Calculated properties

Formula & Symmetry & Case & lab value & Functional & Remark & Result \\
\hline
Co2 O8 S2 Te1 & C2/c & - & - & PBE+U & - & mean atomic volume 15.4 Å³/atom \\
Zr2N2S & P-3m1 & -2.4% biaxial strain in the (11-20) plane & - & HSE06@PBE & - & theoretical smallest direct gap 2.773 eV \\
VW & Cmmm & -4.5% biaxial strain in the (001) plane, other dimensions held & - & CHGNet 0.3.0 (machine-learned potential) & - & elastic strain energy 110.5 meV atom⁻¹; average in-plane stress (tensile positive) -27.52 GPa \\
C4 Si3 Sn1 & P-43m & +0.8% uniaxial strain along [111] & - & DFT-r2SCAN & without LO-TO splitting & ω_max(Γ) 803 cm^-1 \\
ZrSiC2 & P63mc & -3% biaxial strain in the (10-10) plane & - & LAK & doubtful: the k-points may have missed a band edge, or a crossing of bands & harmonic average of the effective mass of holes over crystal directions 0.434 m0 \\
CsKMgSe2 & P-4m2 & at 1.5 GPa & - & DFT-PBEsol & - & electron band mass 0.33 m0 \\
V4FeS8 & F-43m & - & - & SCAN & - & theoretical band-gap energy 0.00 eV \\
wurtzite CdTe & P63mc & - & CdTe (F-43m): volume = 34.01 Å³/atom (diffraction) & AM05 & - & mean atomic volume 35.2 Å³/atom \\
Al6 S1 Se5 & Cm & - & - & HSE06@PBE & - & theoretical band-gap energy 1.93 eV \\
18R-ZnS & R3m & - & ZnS (phase not stated): hole mass = 0.58 m_e & DFT-PBEsol & - & harmonic average of the effective mass of holes over crystal directions 0.385 m0 \\
NbReMo2S8 & P-6m2 & - & - & DFT (LDA) & doubtful: it includes the strain energy of another functional's geometry & E_f -0.92 eV atom⁻¹ \\
Mo1 Te4 Ti1 & P4/mmm & +1.5% biaxial strain in the (001) plane, other dimensions held & - & vdW-DF-cx & - & N(E) within ~0.2 eV of EF 1.126 states/eV per atom; near-EF spin polarization 6.19 %; maximum local spin moment 1.384 μ_B \\
CoPd & R-3m & - & - & MACE-MPA-0 (machine-learned potential) & - & mean atomic volume 13.5 Å³/atom \\
Bi1 O3 Ru1 & R3c & - & - & PET-OMat-S (machine-learned potential) & - & frequency of the lowest Γ-point optical mode (negative values denote imaginary frequencies) 80.77 cm^-1 \\
F2 H1 P1 & P212121 & +1% biaxial strain in the (001) plane & - & r2SCAN+D3(BJ) & doubtful & electron band mass 0.80 m0 \\
Pt3Pd & Cmmm & - & - & DFT-PBEsol & - & lattice constant a 5.538 Å; b 7.810 Å; cell length c 2.755 Å; density 19.28 g/cm³; average nearest-neighbor distance ⟨dNN⟩ 2.755 Å; minimum distance from Pd to its nearest neighbors 2.755 Å \\
Mo1 S2 Se2 V1 & P-6m2 & +1.5% biaxial strain in the (0001) plane, other dimensions held & - & PBE+rVV10L & - & N(E) within ~0.2 eV of EF 0.410 states/eV per atom; near-EF spin polarization -52.32 %; maximum local spin moment 0.684 μ_B \\
CaMgCo2Al8 & Cmmm & +2% biaxial strain in the (001) plane & - & DFT-PBE & - & lattice constant a 8.102 Å; b 14.49 Å; cell length c 3.713 Å; density 3.033 g/cm³; average nearest-neighbor distance ⟨dNN⟩ 2.542 Å; minimum distance from Co to its nearest neighbors 2.318 Å \\
NiCu4 & C2/m & -3% biaxial strain in the (001) plane & - & DFT-PBE & - & N(E) within ~0.2 eV of EF 0.457 states/eV per atom; elastic strain energy 14.68 meV atom⁻¹; average in-plane stress (tensile positive) -6.914 GPa \\
A15 Zr3Sn & - & - & volume = 22.31 Å³/atom (diffraction) & MACE-MPA-0 (machine-learned potential) & - & mean atomic volume 21.9 Å³/atom \\
InAl7 & R-3m & - & - & DFT-r2SCAN & - & DOS(EF) 0.380 states/eV per atom \\
BaLaZn2Ge2 & P-6m2 & - & - & MACE-MPA-0 (machine-learned potential) & - & E_f -0.60 eV atom⁻¹ \\
Ba2BiTaO6 & P4/mmm & - & - & DFT-PBEsol & - & mean atomic volume 15.6 Å³/atom \\
Janus SnSSe & P3m1 & -0.8% biaxial strain in the (0001) plane & - & PBE+D3(BJ) & - & theoretical smallest direct gap 1.365 eV \\